{"formula": "monoclinic Ag2CO3 (0 0 1) surface", "case": "film thickness 9.8 Å", "xc": "r2SCAN", "calculated band gap [eV]": 1.42, "experiment": "bulk Ag2CO3 (monoclinic, P21/m): band gap = 2.5 eV"}
{"formula": "ordered NbAs0.5P0.5 (1 0 0) surface", "sg": "Pmm2", "case": "film thickness 15.2 Å", "xc": "optB88-vdW", "calculated band gap [eV]": 0.00}
{"formula": "Sr2MgB2O6", "sg": "C2/m", "case": "(100) surface, 4.0 Å film", "xc": "HSE06@PBE", "calculated band gap [eV]": 4.10, "experiment": "bulk Sr2MgB2O6 (C2/m): optical gap = 7.21 eV (single crystal, UV cut-off edge in transmission)"}
{"formula": "GeZrO4 (1 0 0) surface", "sg": "Cmmm", "case": "film thickness 9.9 Å", "xc": "HSE06@PBE", "calculated band gap [eV]": 2.21}
{"formula": "zinc blende Si0.5Ge0.5", "xc": "HSE06", "calculated band gap [eV]": 1.16, "experiment": "Si0.5Ge0.5 (alloy, amorphous): optical gap = 1.43 eV (film, hydrogenated a-Si,Ge:H, about 50 at.% Ge, magnetron sputtered, Tauc plot)"}
{"formula": "ordered NbS1.5Te0.5", "sg": "Pmn21", "case": "atomically thin sheet, 2-layer stack", "xc": "r2SCAN", "calculated band gap [eV]": 0.00}
{"formula": "ordered Sr0.5Ba0.5H2 (1 0 1) surface", "sg": "P4/mmm", "case": "film thickness 14.1 Å", "xc": "PBE", "calculated band gap [eV]": 1.25}
{"formula": "ordered Zn0.75Cd0.25SeO3", "sg": "P-1", "xc": "LDA", "calculated band gap [eV]": 3.20}
{"formula": "ordered Cd0.5Hg0.5Te (11-20) surface", "sg": "P3m1", "case": "film thickness 6.9 Å", "xc": "HSE06", "calculated band gap [eV]": 2.09}
{"formula": "L12 AuCu3", "sg": "Pm-3m", "case": "(111) surface, 12.9 Å film", "xc": "r2SCAN", "calculated band gap [eV]": 0.00, "experiment": "bulk AuCu3 (Pm-3m): band gap = 0 eV (a metal, no gap)"}
{"formula": "MnP-type CrP (1 0 0) surface", "case": "film thickness 5.3 Å", "xc": "PBEsol", "remark": "doubtful", "calculated band gap [eV]": 0.00}
{"formula": "Al3PAs2", "sg": "P3m1", "case": "(11-20) surface, 6.0 Å film", "xc": "HSEsol", "calculated band gap [eV]": 1.00}
{"formula": "Li2CoTiO4 (0 1 0) surface", "sg": "C2/m", "case": "film thickness 7.4 Å", "xc": "PBE", "calculated band gap [eV]": 0.00}
{"formula": "Ga2Al4SbPAs4", "sg": "C222", "xc": "PBE+D3(BJ)", "calculated band gap [eV]": 1.11}
{"formula": "BeZnO2 (11-20) surface", "sg": "P3m1", "case": "film thickness 4.5 Å", "xc": "LDA", "calculated band gap [eV]": 2.57}
{"formula": "CsCl-type BeCo (1 1 0) surface", "case": "film thickness 10.9 Å", "xc": "PBEsol", "calculated band gap [eV]": 0.00}
{"formula": "SnO", "sg": "Pmn21", "case": "atomically thin sheet, 3-layer stack", "xc": "rev-vdW-DF2", "calculated band gap [eV]": 1.85, "experiment": "SnO (P4/nmm): optical gap = 4.2 eV (nanostructure, 1 layer, electron energy-loss onset)"}
{"formula": "ordered PbSnSTe0.5Se0.5", "sg": "Pm", "xc": "mBJ", "remark": "doubtful: so small a gap may close between the k-points", "calculated band gap [eV]": 0.06}
{"formula": "chalcopyrite CdSnAs2 (1 1 0) surface", "sg": "I-42d", "case": "film thickness 4.3 Å", "xc": "r2SCAN", "calculated band gap [eV]": 1.30, "experiment": "bulk CdSnAs2 (chalcopyrite, I-42d): band gap = 0.26 eV"}
{"formula": "PbSnSe2 (11-20) surface", "sg": "R-3m", "case": "film thickness 8.7 Å", "xc": "optB88-vdW", "calculated band gap [eV]": 0.94}
{"formula": "K4AgAuSb2", "sg": "C2/m", "xc": "HSE06@PBE", "calculated band gap [eV]": 1.57}
{"formula": "Li3Sb (11-20) surface", "sg": "P63/mmc", "case": "film thickness 11.4 Å", "xc": "HSE06@PBE", "calculated band gap [eV]": 1.17, "experiment": "Li3Sb (hexagonal, P63/mmc): band gap = 1.0 eV (n-type photocathode)"}
{"formula": "AlIn5TeSe3S2", "case": "sheet", "xc": "HSE06@PBE", "calculated band gap [eV]": 2.22}
{"formula": "ordered In0.25Ga0.75Te0.5Se0.25S0.25", "case": "atomically thin sheet", "xc": "HSE06", "calculated band gap [eV]": 1.96}